Q: What does AM05 give for GaAlAs2 (gallium aluminum arsenide) (P3m1, no. 156) (+2% biaxial strain in the (0001) plane)?
A: The atomic volume is 24 Å³/atom.

Task: estimate the DFT-LDA result for ZnGeN2 (R3m).
Answer: atomic volume 11 Å³/atom
Experimentally, ZnGeN2 (Pna21) has a volume of 11.40 Å³/atom (diffraction).

Task: estimate the Stillinger-Weber (force field) result for Zn2Hg3SeTe4 (R3m, no. 160) (-1.5% biaxial strain in the (0001) plane).
Answer: atomic volume 30 Å³/atom

Task: estimate the PET-MAD-S 1.6 (machine-learned potential) result for titanium aluminum carbide 312 (P63/mmc, no. 194) (+3% uniaxial strain along [0001]).
Answer: atomic volume 13 Å³/atom